* titanium vanadium tin sulfide TiVSnS<sub>6</sub>, two-dimensional structure, +2% in-plane biaxial strain: r²SCAN magnetic moment 0.11 Bohr magnetons per atom
* Pd3Al7 [Im-3m]: PET-OMat-S (machine-learned potential) aggregate compressional wave velocity V<sub>P</sub> 5.737 km s⁻¹, transverse wave speed c<sub>T</sub> in a polycrystalline solid 2.878 km s⁻¹, Debye temperature (elastic) 374.3 K
* rhombohedral rubidium bismuth selenide RbBiSe<sub>2</sub> [R-3m, No. 166]: MACE-MPA-0 (machine-learned potential) shear modulus (VRH average) 17.39 GPa, E<sub>VRH</sub> 43.78 GPa, elastic tensor component C<sub>11</sub> 55.42 GPa, elastic tensor component C<sub>12</sub> 16.64 GPa, elastic tensor component C<sub>13</sub> 18.66 GPa, elastic tensor component C<sub>33</sub> 52.96 GPa
* defect chalcopyrite cadmium thioaluminate [I-4, No. 82], at 6 GPa: GGA-PBEsol calculated electronic band gap 3.03 eV [observed: CdAl2S4 (tetragonal, I-4) at ambient pressure: band gap 4.2 eV (approximate)]
* InSe [P63/mmc]: r²SCAN (remark: doubtful: it includes the strain energy of another functional's geometry) formation enthalpy -0.51 eV atom⁻¹ [observed: InSe (phase not stated): formation enthalpy -118 kJ/mol (298.15 K)]
* monoclinic magnesium tin oxide MgSnO<sub>2</sub> [P2<sub>1</sub>/m, No. 11], sheared by +3.6% between the [001] and [010] axes: HSE06@PBE calculated electronic band gap 2.56 eV
* SrCeH6 [R-3m]: GGA-PBEsol lattice constant a 3.766 Å, cell length c 19.40 Å, crystal density 4.887 g/cm³, nearest-neighbor distance averaged over all atoms 2.120 Å, shortest Ce–neighbor distance in the first coordination shell 2.242 Å, longest Ce bond length in the first coordination shell 2.466 Å
* 4H-Au [P63/mmc], +0.75% uniaxial strain along [0001]: RPBE mean atomic volume 18.8 A^3/atom [observed: unstrained Au (Fm-3m): volume 16.96 Å³/atom (diffraction)]
* hexagonal intermetallic Na<sub>8</sub>Al<sub>3</sub>InPb<sub>4</sub> [P-6m2, No. 187]: PET-MAD-S 1.6 (machine-learned potential) (remark: without LO-TO splitting) highest-frequency Γ mode without LO–TO splitting 188 cm^-1
* PbFCl-type BaFCl, +1% [110] uniaxial strain, lateral dimensions fixed: GGA-PBE calculated electronic band gap 5.48 eV
* rhombohedral intermetallic Fe<sub>5</sub>Mn<sub>3</sub>Pt<sub>2</sub> [R-3m, No. 166]: MACE-MPA-0 (machine-learned potential) formation enthalpy 0.03 eV atom⁻¹
* orthorhombic ordered CdSe<sub>0.5</sub>Te<sub>0.5</sub> [Pmc2<sub>1</sub>, No. 26]: HSE06@PBE calculated E<sub>g</sub> (direct) 1.346 eV
* t-hafnia, sheared by +4.5% between the [100] and [001] axes: PET-OMAD-S (machine-learned potential) E(ε) − E(0) 1.818 meV per atom, shear stress σ<sub>s</sub> 1.090 GPa
* tetragonal germania (GeO<sub>2</sub>) [I-4m2, No. 119]: HSE06@PBE calculated electronic band gap 5.21 eV [observed: GeO2 (rutile, P42/mnm): band gap 4.68 eV (10 K, optical absorption)]
* Ge2Si [I-4m2], -2% biaxial strain in the (110) plane: GLLB-SC direction-averaged hole mass m<sub>h</sub> (harmonic mean) 0.137 m_0
* orthorhombic sodium zinc orthosilicate (Na<sub>2</sub>ZnSiO<sub>4</sub>) [C222<sub>1</sub>, No. 20]: GGA-PBEsol m<sub>e</sub>* 0.42 m_0
* CdZnGeO4 [Imma], +1.5% biaxial strain in the (010) plane, other dimensions held: GGA-PBEsol m<sub>e</sub>* 0.18 m_0
* orthorhombic Ge2 N2 O1 [Cmc2<sub>1</sub>, No. 36]: LDA (remark: doubtful: it includes the strain energy of another functional's geometry) formation enthalpy -0.83 eV atom⁻¹
* VTa3Si4 [Pmm2]: PET-OMAD-S (machine-learned potential) B<sub>0</sub> 184 GPa
* Ta2Mo4CN5 [P3m1], -1% biaxial strain in the (0001) plane: GGA-PBE density of electronic states g(E) within roughly 0.4 eV on either side of the Fermi level 0.384 states/eV per atom, E(ε) − E(0) 4.514 meV per atom, mean in-plane stress σ<sub>∥</sub> (positive = tensile) -6.772 GPa
* columbite titania: r2SCAN+rVV10 calculated electronic band gap 3.01 eV [observed: TiO2 (Pbcn): optical gap 3.18 eV (nanostructure, roughly, taken as an indirect gap, at an unstated temperature, by EELS and diffuse reflectance, on a nanocrystalline powder)]
* CoMgO8Ti4 [F-43m, #216]: AM05 magnetic moment 0.08 Bohr magnetons per atom
* NaScO2 [I41/amd], at 1.5 GPa: SevenNet-l3i5 (machine-learned potential) mean atomic volume 11.5 A^3/atom [observed: NaScO2 (R-3m) at ambient pressure: volume 11.77 Å³/atom (diffraction)]
* tetragonal lead tin oxide PbSnO<sub>2</sub> [P4/nmm, No. 129], -0.8% biaxial strain parallel to (001): PET-OMAD-S+D3(BJ) (machine-learned potential) (remark: without LO-TO splitting) highest-frequency Γ mode without LO–TO splitting 504 cm^-1
* rhombohedral magnesium cadmium zinc oxide Mg<sub>2</sub>CdZn<sub>3</sub>O<sub>6</sub> [R3, No. 146], uniaxial [0001] strain of +1.2%: GGA-PBEsol mean atomic volume 12.5 A^3/atom
* zinc lead chloride ZnPbCl<sub>6</sub>, two-dimensional structure: r²SCAN m<sub>e</sub>* 1.67 m_0
* MgOsO3 [R-3]: GGA-PBE density of electronic states g(E) within roughly 0.2 eV on either side of the Fermi level 0.450 states/eV per atom, electron spin polarization in an energy window around E<sub>F</sub> 64.15 %, maximum site-projected spin moment 0.836 Bohr magnetons
* cubic barium plumbate: LDA mean atomic volume 15.4 A^3/atom [observed: BaPbO3 (C2/m): volume 15.47 Å³/atom (diffraction)]
* tetragonal ordered In<sub>0.6</sub>Ga<sub>0.4</sub>As [I-4m2, No. 119], -1% biaxial strain parallel to (100): GFN1-xTB (tight binding) mean atomic volume 25.4 A^3/atom
* orthorhombic intermetallic Fe<sub>3</sub>Co<sub>2</sub>Ni [Cmmm, No. 65], -1% biaxial strain parallel to (001): GGA-PBE lattice constant a 3.861 Å, b-axis lattice constant 11.59 Å, cell length c 3.068 Å, crystal density 8.320 g/cm³, nearest-neighbor distance averaged over all atoms 2.456 Å, shortest Fe–neighbor distance in the first coordination shell 2.446 Å
* monoclinic intermetallic Fe<sub>2</sub>PtNi [C2/m, No. 12]: GGA-PBEsol calculated electronic band gap 0.00 eV
* tetragonal intermetallic NbNi<sub>4</sub> [I4/m, No. 87]: SevenNet-0 (machine-learned potential) mean atomic volume 12.0 A^3/atom